1. trigonal BaSrCaMgSi2O8 (space group P3m1, #156): PET-OMAD-S (machine-learned potential) volume 13 Å³/atom
2. cubic Te (space group Pm-3m, #221), sheared by +2.25% between the [100] and [001] axes: PW91+SOC density of states within about 0.2 eV of the Fermi level 0.597 states/eV per atom, mean Fermi velocity 13.88 10⁵ m/s, energy relative to the unstrained cell 0.012 meV/atom, shear stress 0.059 GPa
3. Mo3Se4Te2 (space group P-3m1): DFT-PBE (remark: doubtful: it includes the strain energy of another functional's geometry) energy of formation -0.3 eV/atom
4. tetragonal TaRuCoIn (space group P4mm, #99): PET-OMat-S (machine-learned potential) volume 16 Å³/atom
5. β-Ge3N4 (space group P63/m): DFT-PBE (remark: doubtful: it includes the strain energy of another functional's geometry) energy of formation 0.0 eV/atom; vs experimental value: Ge3N4 (phase not stated): formation enthalpy -61.9 kJ/mol (298 K)
6. orthorhombic Ga3AlSb2As2 (space group Pmm2, #25), +3% (100) biaxial strain: DFT-PBEsol energy relative to the unstrained cell 16.47 meV/atom, mean in-plane stress, positive in tension 3.325 GPa
7. hexagonal CuBr (space group P63/mmc, #194): DFT-PBE (remark: doubtful: it includes the strain energy of another functional's geometry) energy relative to the Pa-3 structure 2.96 meV/atom
8. CdI2-type SnSe2, -1.5% (0001) biaxial strain: rev-vdW-DF2 lowest optical phonon at the zone centre (negative if imaginary) 118.6 cm⁻¹
9. SrAg4PbO4 (space group C2), +3% biaxial strain in the (010) plane: hybrid DFT (HSE06) theoretical smallest direct gap 3.028 eV
10. NaCl: PBE0 theoretical band gap 7.1 eV; vs experimental value: band gap 8.6 eV (NaCl structure)
11. zinc-blende SiGe: DFT-PBEsol theoretical band gap 0.5 eV; vs experimental value: Si0.5Ge0.5 (alloy, amorphous): optical gap 1.45 eV (film, hydrogenated a-Si,Ge:H, about 50 at.% Ge, glow discharge, Tauc plot)
12. tetragonal Zn3STe2 (space group I-4m2, #119): MACE-MPA-0 (machine-learned potential) bulk modulus 48 GPa
13. rhombohedral BiRuO3 (space group R3m, #160): DFT (LDA) volume 12 Å³/atom
14. orthorhombic CsNiAsO4 (space group Pna21, #33): PBE+U lattice constant a 10.02 Å, lattice constant b 9.582 Å, lattice constant c 5.368 Å
15. marcasite-type FeP2 (space group Pnnm, #58): DFT-PBE energy of formation -0.6 eV/atom; vs experimental value: formation enthalpy -46 kcal/mol (298 K)
16. monoclinic K2SnCl6, +2.4% (010) biaxial strain: TASK theoretical smallest direct gap 4.136 eV
17. SnZrS4 (space group P3m1): PET-OMat-S+D3(BJ) (machine-learned potential) energy of formation -1.1 eV/atom
18. trigonal CoAg2Al (space group P3m1, #156): DFT-PBE (remark: doubtful) net moment 0.3 μB/atom
19. monoclinic Cs3La3Si2I4 (space group Cc, #9): PBE+D3(BJ) (remark: doubtful: it includes the strain energy of another functional's geometry) energy of formation -1.0 eV/atom
20. GaSe, sheet, +1.5% uniaxial strain along a shortest lattice vector: GLLB-SC theoretical band gap 3.0 eV
21. elpasolite K2NaAlF6, +3% (110) biaxial strain: PET-OMat-S (machine-learned potential) energy relative to the unstrained cell 6.398 meV/atom, mean in-plane stress, positive in tension 2.276 GPa
22. fluorite-type NiSi2, +2.4% (001) biaxial strain: DFT (LDA) density of states within about 0.2 eV of the Fermi level 0.290 states/eV per atom, mean Fermi velocity 6.727 10⁵ m/s, energy relative to the unstrained cell 6.808 meV/atom, mean in-plane stress, positive in tension 3.806 GPa
23. rhombohedral TiSn3S8 (space group R-3m, #166), uniaxial strain ε = +1% along [1-100]: DFT (r2SCAN) volume 23 Å³/atom
24. trigonal PbCdS2 (space group P3m1, #156): GLLB-SC mean electron mass 0.47 m_e
25. tetragonal ZnSe (space group P42/mnm, #136): DFT-PBEsol volume 24 Å³/atom; vs experimental value: ZnSe (F-43m): volume 22.76 Å³/atom (diffraction)
26. Sc2ZnSi (space group P4/mmm), at 6 GPa: DFT-PBEsol volume 17 Å³/atom
27. cubic PtCu (space group Pm-3m, #221), under 12 GPa pressure: MEAM (force field) volume 12 Å³/atom
28. tetragonal HfZrTiN3 (space group I4mm, #107): DFT-PBEsol lattice constant a 3.141 Å, lattice constant c 13.32 Å, density 9.089 g/cm³, mean distance to the nearest neighbour 2.167 Å
29. rhombohedral In2SeS (space group R3m, #160): PBE+D3(BJ) lattice constant a 3.960 Å, lattice constant c 24.54 Å, density 5.094 g/cm³, mean distance to the nearest neighbour 2.598 Å, shortest distance from Se to its first shell of neighbours 2.641 Å, longest distance from Se to its first shell of neighbours 2.641 Å
30. monoclinic Pd2Ni2SiGe3 (space group Pm, #6): DFT-PBEsol volume 14 Å³/atom
31. orthorhombic PdNiGeSi (space group Pmn21, #31), -1% (001) biaxial strain: DFT-PBEsol longest distance from Ni to its first shell of neighbours 2.897 Å, strain normal to the (001) plane 1.107 %
32. trigonal AgGaSeTe (space group P3m1, #156): DFT-PBEsol volume 22 Å³/atom